First-principles data

Calculations on NbMoAl10 [R-3] with TPSS yield a calculated E$_g$ of 0.0 eV. With MACE-MPA-0 (machine-learned potential), we obtain for GeSiN2O [Cm] (-1.5% biaxial strain in the (001) plane) an average volume per atom of 13 Å³ per atom. With DFT-r2SCAN, we obtain for Ti$_3$HfCN$_3$ [R3m, No. 160] a formation enthalpy of -1.7 eV per atom. With DFT-PBEsol, we obtain for ThB$_6$ [Pm-3m, No. 221] ((001) biaxial strain, ε = +0.8%) an average volume per atom of 10 Å³ per atom. Experiment gives unstrained ThB6 (Pm-3m) a volume of 9.80 Å³/atom (diffraction). Calculations on PdSi [Fm-3m, No. 225] with PW91 yield a N(E) within ~0.2 eV of E$_F$ of 0.524 states/eV per atom, a mean Fermi velocity ⟨v$_F$⟩ of 9.556 10⁵ m/s and an energy difference ΔE with respect to the P213 phase of 258.9 meV atom⁻¹. With MACE-MPA-0 (machine-learned potential), we obtain for ZnSiO$_3$ [Imm2, No. 44] (remark: without LO-TO splitting) a highest-frequency Γ mode without LO–TO splitting of 836 cm-1. With DFT (LDA), we obtain for Au$_3$In$_4$ [I4/mmm, No. 139] an average volume per atom of 20 Å³ per atom. With DFT-PBEsol, we obtain for ferberite (FeWO$_4$) [P2/c, No. 13] (-1% [001] uniaxial strain) a magnetization M of 0.7 μB per atom. With HSE06@PBE, we obtain for Mg$_5$ZnO$_6$ [C2/m, No. 12] (+1.5% [001]/[010] shear strain) a calculated minimum vertical band gap of 5.750 eV. Calculations on Na$_3$AsP$_2$H$_{18}$ [P-3m1, No. 164] ((10-10) biaxial strain, ε = +0.75%) with DFT-PBE yield a cell parameter along the c axis of 6.135 Å, a ρ of 1.657 g/cm^3, an average nearest-neighbor distance of 1.658 Å, a shortest bond length from As to its first coordination sphere of 1.634 Å and a maximum distance from As to its first-shell neighbors of 1.634 Å. With PET-MAD-S 1.6 (machine-learned potential), we obtain for gray tin (Sn) an average volume per atom of 36 Å³ per atom. In experiments on it, the volume is 34.19 Å³/atom (diffraction). Calculations on RuO4 [C2/c] (at 6 GPa) with vdW-DF-C09 yield an average volume per atom of 12 Å³ per atom.